1. hafnium silicate [F-43m], at 1.5 GPa: MACE-MPA-0 (machine-learned potential) volume per atom 23.1 Å3/atom; vs experiment: HfSiO4 (I41/amd) at ambient pressure: volume 10.73 Å³/atom (diffraction)
2. Co3Fe [Pm-3m]: DFT-PBE B_0 202 GPa
3. Li2TaNbO6 [R3], +2.4% uniaxial strain along [11-20]: HSE06@PBE theoretical E_g 5.38 eV
4. TaGeC2 [P3m1], P3m1 order with 38% unlike pairs: MACE-MPA-0 (machine-learned potential) B_0 171 GPa
5. Na3NbO8 [I-42m]: MACE-MPA-0 (machine-learned potential) (remark: without LO-TO splitting) maximum zone-center phonon frequency (no LO-TO splitting) 854 cm-1
6. In2Ga2Se3Te [P3m1]: MACE-MPA-0+D3(BJ) (machine-learned potential) G_VRH 15.95 GPa, Hill-averaged Young's modulus 40.28 GPa, elastic stiffness constant C11 63.01 GPa, elastic stiffness constant C12 24.33 GPa, elastic stiffness constant C13 11.92 GPa, elastic stiffness constant C33 41.54 GPa
7. SnSi4CGe4 [R3m], at 9 GPa: DFT-PBE DOS within ~0.2 eV of E_F 0.114 states/eV per atom
8. SnSi2O6 [C222]: rSCAN theoretical E_g^dir 4.017 eV
9. TiTa2NbCo8 [R3m]: DFT-PBE magnetization M 0.17 μB per atom
10. ZnHgSeTe [Pmm2], on the lattice of CdHgSeTe: PET-OMat-S (machine-learned potential) G_VRH 16.31 GPa, Hill-averaged Young's modulus 39.78 GPa, isotropic Poisson ratio (VRH) 0.220, polycrystalline longitudinal elastic wave velocity v_l 2.782 km s⁻¹, speed of sound (shear waves, polycrystal) 1.668 km s⁻¹, Debye temperature (elastic) 170.5 K
11. Sn2ZrTiO6 [Pmm2], +3% uniaxial strain along [001]: DFT-PBE strain-induced change in total energy 0.957 meV/atom, uniaxial stress σ (positive in tension) 0.692 GPa
12. ordered W0.5Mo0.5S2 [P-6m2]: SevenNet-l3i5+D3(BJ) (machine-learned potential) volume per atom 17.5 Å3/atom
13. ordered Co3As0.5P0.5 [C2]: PET-OMat-S (machine-learned potential) ΔH_f -0.18 eV per atom
14. Ga7P2As5 [R3m], on the lattice of In7P2As5: DFT-PBE average nearest-neighbor distance 2.625 Å, average Ga-site bond length (4 nearest neighbors) 2.652 Å
15. rock-salt TiN [Fm-3m]: DFT (r2SCAN) ΔH_f -1.98 eV per atom; vs experiment: formation enthalpy -336.4 kJ/mol (cubic, 298 K)
16. GaAl2N3 [P63mc], +1.8% shear strain between [1-100] and [0001]: PET-MAD-S 1.6 (machine-learned potential) strain-induced change in total energy 1.104 meV/atom, σ_shear 1.879 GPa